DFT results

GW (G₀W₀@r2SCAN) run on Ag1 Hf1 O5 V1 in C2/c, no. 15 finished: computed band gap E_g = 4.08 eV
GW (G₀W₀@PBE) run on Ba1 Bi1 Ca1 O6 Sb1 in R3, no. 146 finished: computed band gap E_g = 3.32 eV
N12-SX run on KRbNaInF6 in F-43m finished: computed band gap E_g = 7.69 eV
DFT (PBEsol) run on Li1 Pt1 Ti1 Tl1 in F-43m, no. 216 finished: wavenumber of the lowest-lying optical phonon at the Brillouin zone centre (negative if imaginary) = 140.3 cm⁻¹, direction-averaged optical dielectric constant = 23.05, orientation-averaged phonon thermal conductivity at 300 K = 4.276 W/mK, mean phonon thermal conductivity κ_ph at 300 K, excluding phonon-isotope scattering = 4.297 W/mK, long-wavelength refractive index n_∞ averaged over polarisation directions = 4.801, linear birefringence (e-ray index minus o-ray index) = 0.000
r2SCAN meta-GGA run on wurtzite CdS in P63mc finished: atomic volume = 25.4 Å³/atom [experiment: volume = 25.12 Å³/atom (diffraction)]
r2SCAN meta-GGA run on CsLaSe2 in P-3m1 finished: computed band gap E_g = 2.68 eV
r2SCAN meta-GGA run on α-lithium oxide, under +4.5% shear between [001] and [110] finished: strain energy = 3.203 meV/atom, shear stress = 2.857 GPa
vdW-DF3-opt1 run on C4 Cs2 K1 Pt2 Rb1 in Cm, no. 8, (010) biaxial strain, ε_∥ = -3%, ε_⊥ = 0 finished: computed direct gap E_g,dir = 1.033 eV
PET-OMAD-S (machine-learned potential) run on Cu2SnS3 in Imm2, at 12 GPa (remark: without LO-TO splitting) finished: ω_max(Γ) = 407 cm⁻¹
DFT (PBEsol) run on chalcostibite CuSbS2 in Pnma, -2.4% uniaxial strain along [010], other dimensions held finished: strain energy = 4.217 meV/atom, uniaxial stress σ (positive in tension) = -2.881 GPa
B1WC run on magnesium cyanamide in P63/mmc, no. 194, under +2.25% shear between [1-100] and [11-20] finished: computed direct gap E_g,dir = 5.229 eV
DFT (PBEsol) run on Pd1 Ta1 Zn2 in P4/mmm, no. 123 finished: computed band gap E_g = 0.00 eV
HSE06 hybrid DFT run on In1 Mg1 Y2 in Immm, no. 71 finished: computed band gap E_g = 0.00 eV
PBEsol+SOC run on Ag1 Sb1 Sn1 in I4mm, no. 107 finished: density of states within about 0.2 eV of the Fermi energy = 0.475 states/eV per atom
rVV10 run on Mo2 Se6 Ti1 in P3m1, no. 156 finished: density of states within about 0.2 eV of the Fermi energy = 0.210 states/eV per atom, Hill-averaged shear modulus G_H = 25.93 GPa, aggregate Young's modulus Y (VRH) = 65.71 GPa, elastic stiffness coefficient c11 = 143.3 GPa, elastic stiffness coefficient c12 = 45.53 GPa, elastic stiffness coefficient c13 = 16.81 GPa
MACE-MPA-0 (machine-learned potential) run on As1 La1 S1 Sr1 in R3m, no. 160, under +5.4% shear between [11-20] and [0001] finished: strain energy = 10.84 meV/atom, shear stress = 2.214 GPa
HSE06 hybrid DFT run on Al1 As5 In4 in I-4m2, no. 119 finished: atomic volume = 27.3 Å³/atom
optPBE-vdW run on Al1 N4 Y3 in R3m, no. 160 finished: computed band gap E_g = 1.55 eV
r2SCAN meta-GGA run on Cs2 Pd2 Pt1 Se4 in Fmmm, no. 69, -1.5% (010) biaxial strain finished: strain energy = 1.445 meV/atom, direction-averaged in-plane stress σ_ip (positive for tension) = -0.524 GPa
PET-OMAD-S (machine-learned potential) run on Ge11 Sn3 in R3m, no. 160 finished: elastic stiffness coefficient c44 = 25.87 GPa, VRH Poisson's ratio = 0.276, Vickers hardness H_V from an empirical formula = 4.436 GPa, longitudinal acoustic velocity (polycrystalline average) = 4.184 km/s, speed of sound (shear waves, polycrystal) = 2.327 km/s, Debye temperature Θ_D from the average sound velocity = 263.0 K
DFT (PBEsol) run on Cu3 Ru1 Y4 in P4/mmm, no. 123 finished: elastic stiffness coefficient c33 = 127.6 GPa, elastic stiffness coefficient c44 = 40.63 GPa, VRH Poisson's ratio = 0.302, longitudinal acoustic velocity (polycrystalline average) = 4.522 km/s, speed of sound (shear waves, polycrystal) = 2.410 km/s, Debye temperature Θ_D from the average sound velocity = 296.3 K
r2SCAN+D3(BJ)-ATM run on Al2 Se5 in I4/m, no. 87 finished: wavenumber of the lowest-lying optical phonon at the Brillouin zone centre (negative if imaginary) = 100.6 cm⁻¹, direction-averaged optical dielectric constant = 8.512, long-wavelength refractive index n_∞ averaged over polarisation directions = 2.918, linear birefringence (e-ray index minus o-ray index) = -0.749
r2SCAN meta-GGA run on Al1 Ir2 Mg2 in Immm, no. 71 finished: λ = 0.214, electronic mean free path ℓ at 300 K = 14.71 nm
DFT (PBEsol) run on beta-beryllium oxide, +3% (110) biaxial strain (remark: without LO-TO splitting) finished: ω_max(Γ) = 926 cm⁻¹ [experiment: unstrained BeO (bromellite, P63mc): highest zone-centre phonon = 1097 cm⁻¹ (Raman)]
r2SCAN meta-GGA run on Ge5 Pb4 Sn1 in R3m, no. 160 finished: atomic volume = 31.3 Å³/atom
r2SCAN meta-GGA run on C1 Ge3 Pb2 in Cm, no. 8, under an applied pressure of 6 GPa finished: density of states within about 0.2 eV of the Fermi energy = 0.094 states/eV per atom
HSE06 hybrid DFT run on In4 Rh3 in R-3m, no. 166 (remark: doubtful: it includes the strain energy of another functional's geometry) finished: enthalpy of formation = -0.60 eV atom⁻¹
PET-OMAD-S (machine-learned potential) run on SrScIn in P4/nmm finished: Hill-averaged shear modulus G_H = 17.72 GPa, aggregate Young's modulus Y (VRH) = 45.24 GPa, elastic stiffness coefficient c11 = 62.92 GPa, elastic stiffness coefficient c12 = 9.39 GPa, elastic stiffness coefficient c13 = 27.22 GPa, elastic stiffness coefficient c33 = 50.24 GPa
DFT (PBEsol) run on Au2 Ge1 S3 in Cc, no. 9 finished: Hill-averaged shear modulus G_H = 13.72 GPa, aggregate Young's modulus Y (VRH) = 36.80 GPa, VRH Poisson's ratio = 0.342, longitudinal acoustic velocity (polycrystalline average) = 2.810 km/s, speed of sound (shear waves, polycrystal) = 1.379 km/s
DFT-LDA run on Cu3 S2 Sn2 in R-3m, no. 166 finished: atomic volume = 16.5 Å³/atom
HSE06 hybrid DFT run on AuAg2Zn in C2/m finished: atomic volume = 16.8 Å³/atom
LDA+SOC run on Co1 Mo4 Nb3 in P4/mmm, no. 123 finished: net magnetic moment μ = 0.13 μ_B/atom